{"formula": "Hf1 Pd1 Se4", "sg": "P2/m", "case": "+3% biaxial strain in (100), no Poisson relaxation", "xc": "rev-vdW-DF2", "strain-induced change in total energy [meV/atom]": 14.31, "mean in-plane stress (negative in compression) [GPa]": 3.290}
{"formula": "O6 Pb2 Ti1 Zr1", "sg": "Amm2", "xc": "GGA-PBEsol", "lowest zone-center optical phonon frequency (negative if imaginary) [cm⁻¹]": -49.24}
{"formula": "Mo1 O12 W3", "sg": "P4", "xc": "r²SCAN+rVV10", "remark": "doubtful", "harmonic mean of the directional hole effective masses [mₑ]": 1.604}
{"formula": "2H-SiC", "case": "(0001)-plane biaxial strain: +0.75%", "xc": "PET-OMat-S (machine-learned potential)", "lowest zone-center optical phonon frequency (negative if imaginary) [cm⁻¹]": 256.6}
{"formula": "Mg8 S7 Se1", "sg": "P3m1", "case": "uniaxial ε_[0001] = +1%, ε_⊥ = 0", "xc": "r²SCAN", "harmonic mean of the directional hole effective masses [mₑ]": 0.748}
{"formula": "monoclinic NiP2", "sg": "C2/c", "case": "-1.6% biaxial strain in the (100) plane", "xc": "LDA", "lowest zone-center optical phonon frequency (negative if imaginary) [cm⁻¹]": 82.40}
{"formula": "N1 Sc1", "sg": "P63/mmc", "case": "atoms initially in the NiAs-type arrangement", "xc": "MACE-MPA-0 (machine-learned potential)", "G_Hill [GPa]": 111.2, "aggregate Young's modulus Y (VRH) [GPa]": 277.7, "relative energy (rocksalt phase = 0) [meV/atom]": 347.7, "Poisson's ratio (Voigt–Reuss–Hill average)": 0.249, "longitudinal wave velocity of the polycrystalline aggregate [km/s]": 9.026, "transverse elastic wave velocity in the polycrystal [km/s]": 5.219}
{"formula": "Ga2 Ni1 Pt1", "sg": "P4/mmm", "case": "(001)-plane biaxial strain: +1.2%", "xc": "GGA-PBEsol", "lattice strain perpendicular to the (001) planes [%]": -2.082}
{"formula": "Hf2 S3 Se1", "case": "two-dimensional (2D) nanosheet", "xc": "r²SCAN", "valence band maximum below the vacuum level [eV]": 6.3}
{"formula": "S4 Sn1 Sr2", "sg": "Ama2", "xc": "r²SCAN", "remark": "doubtful", "harmonic mean of the directional hole effective masses [mₑ]": 1.425}
{"formula": "O1 Sn1", "sg": "Pmn21", "case": "+0.5% strain applied along the [001] axis", "xc": "PBE+D3(BJ)", "cell parameter a [Å]": 3.348, "crystallographic density D_x [g cm⁻³]": 6.016, "mean nearest-neighbour distance [Å]": 2.153, "shortest O–neighbor distance in the first coordination shell [Å]": 2.153, "mean strain normal to the load axis [%]": -0.103, "observed": "unstrained O1 Sn1 (P4/nmm): density 6.45 g/cm³ (given as specific gravity)"}
{"formula": "S8 V1 W3", "sg": "Imm2", "xc": "GFN1-xTB (tight binding)", "average DOS within approximately ±0.4 eV of the Fermi level [states/eV per atom]": 0.385}
{"formula": "Cu1 I1", "case": "two-dimensional (2D) nanosheet", "xc": "rSCAN", "harmonic mean of the directional hole effective masses [mₑ]": 0.776}
{"formula": "Ag2ZnSnS4", "sg": "Pmn21", "xc": "r²SCAN", "calculated minimum direct band gap [eV]": 0.816}
{"formula": "Ba3SnNb2O9", "sg": "P-3m1", "xc": "PBE0", "calculated band gap [eV]": 2.7}
{"formula": "MnCoPtNi9", "sg": "P4mm", "xc": "GGA-PBEsol", "ΔE_f [eV/atom]": 0.0}
{"formula": "Pt2Ni3Cu5", "sg": "C2/m", "case": "+3% uniaxial strain along [100]", "xc": "PET-OMat-S (machine-learned potential)", "volume per atom [Å³/atom]": 12}
{"formula": "Al2 Ga1 In1 N3 Sb1", "sg": "P1", "xc": "SevenNet-l3i5 (machine-learned potential)", "lowest zone-center optical phonon frequency (negative if imaginary) [cm⁻¹]": 46.91}
{"formula": "Nb1 O4 Ta1", "sg": "P21/c", "case": "with the lattice vectors of TaIrO4", "xc": "vdW-DF-cx", "average DOS within approximately ±0.4 eV of the Fermi level [states/eV per atom]": 0.737}
{"formula": "In1 N4 Sc3", "sg": "Cmmm", "xc": "GGA-PBE", "Debye temperature from elastic constants [K]": 703.0}
{"formula": "Se2 Sn1 Zn1", "sg": "Pm", "xc": "BLYP", "remark": "doubtful", "harmonic mean of the directional hole effective masses [mₑ]": 0.681}
{"formula": "As2 Ga1 In1", "sg": "P3m1", "case": "with the lattice vectors of InGaSb2", "xc": "GGA-PBEsol", "lowest zone-center optical phonon frequency (negative if imaginary) [cm⁻¹]": 53.05}
{"formula": "Hg1 Li4 Na2 Pb1", "sg": "P4/mmm", "case": "(001)-plane biaxial strain: +0.8%", "xc": "GGA-PBEsol", "cell parameter a [Å]": 5.011, "c-axis length [Å]": 6.650, "crystallographic density D_x [g cm⁻³]": 4.789, "mean nearest-neighbour distance [Å]": 2.997, "shortest Pb–neighbor distance in the first coordination shell [Å]": 2.987, "largest Pb–ligand distance in the first coordination shell [Å]": 3.543}
{"formula": "Ag1 Cu3 Ni2 Sn2", "sg": "Pm", "case": "+2% biaxial strain in (001), no Poisson relaxation", "xc": "SevenNet-l3i5 (machine-learned potential)", "strain-induced change in total energy [meV/atom]": 8.857, "mean in-plane stress (negative in compression) [GPa]": 4.560}
{"formula": "zinc-blende GaP", "sg": "F-43m", "case": "+2% uniaxial strain along [110]", "xc": "GW (G₀W₀@PBE)", "calculated band gap [eV]": 1.9, "observed": "unstrained GaP (zinc blende, F-43m): band gap 2.26 eV (indirect)"}
{"formula": "I2 Mg1", "sg": "R-3m", "case": "(0001)-plane biaxial strain: +1.5%", "xc": "PET-OMat-S+D3(BJ) (machine-learned potential)", "volume per atom [Å³/atom]": 34, "observed": "unstrained I2 Mg1 (P-3m1): volume 34.18 Å³/atom (150 K, diffraction)"}
{"formula": "Al1 Cu1 S1 Se1", "sg": "R3m", "case": "(11-20)-plane biaxial strain: -1.5%", "xc": "GGA-PBE", "lowest zone-center optical phonon frequency (negative if imaginary) [cm⁻¹]": 54.31}
{"formula": "Al2 Ga2 In1 Sb5", "sg": "Imm2", "xc": "HSE06@PBE", "calculated band gap [eV]": 0.7}
{"formula": "VZn2Ge", "sg": "P4/mmm", "xc": "SevenNet-0 (machine-learned potential)", "remark": "doubtful: it relaxed to a cell whose proportions differ from the given one's by over 8%", "ΔE_f [eV/atom]": -0.1}
{"formula": "Br1 Ge2 P1", "case": "two-dimensional (2D) nanosheet, +2% in-plane biaxial strain", "xc": "LDA", "remark": "without LO-TO splitting", "highest phonon wavenumber at q = 0 (without LO–TO splitting) [cm⁻¹]": 375}
{"formula": "L12 Mg3In", "sg": "Pm-3m", "xc": "SevenNet-0 (machine-learned potential)", "lowest zone-center optical phonon frequency (negative if imaginary) [cm⁻¹]": 101.9}
{"formula": "C3 Nb1 Ta1 Ti1", "sg": "P3m1", "case": "+2.25% biaxial strain in (10-10), no Poisson relaxation", "xc": "MACE-MPA-0 (machine-learned potential)", "strain-induced change in total energy [meV/atom]": 24.71, "mean in-plane stress (negative in compression) [GPa]": 15.20}